Compound  Space group  Functional  Result  experiment
sylvanite (AuAgTe₄)  -  r2SCANh  compression modulus 32 GPa  bulk modulus 41.1 GPa (low-pressure monoclinic P2/c, single crystal, 300 K, high-pressure XRD)
Zn₃P₂S₈  P-4n2, no. 118  HSEsol  computed minimum vertical gap between the valence and conduction bands 3.39 eV  band gap 3.12 eV (optical)